Computed values

Zr2Ti2C3 (space group R-3m) by PBEsol+DMFT -> maximum long-time d-shell magnetic moment in the paramagnetic phase 0.144 μB, maximum equal-time d-shell moment 1.533 μB, quasiparticle mass renormalization 1.135
Hg6S5Se (space group C222) by DFT-LDA (remark: doubtful: it includes the strain energy of another functional's geometry) -> formation enthalpy -0.26 eV atom⁻¹
AlNbO4 (space group F-43m) by GGA-PBEsol -> cell volume per atom 23.7 Å³/atom
NbNi2 (space group Fd-3m) by r²SCAN -> wavenumber of the lowest-lying optical phonon at the Brillouin zone centre (negative if imaginary) 90.60 cm-1
Nb-V-Sn compound Nb₅VSn₂ (space group P4̄m2) by r²SCAN -> cell volume per atom 18.1 Å³/atom
PtAg3 (space group Pm-3m), +1% biaxial strain in the (111) plane by HSE -> cell volume per atom 17.0 Å³/atom
γ-TiAl (space group P4/mmm) by DFT-LDA (remark: doubtful: it includes the strain energy of another functional's geometry) -> formation enthalpy -0.42 eV atom⁻¹; vs measured: formation enthalpy = -72.7 kJ/mol
In₂TeS (space group P1) by rVV10 -> highest Γ-point phonon frequency of the simulation cell 237.0 cm-1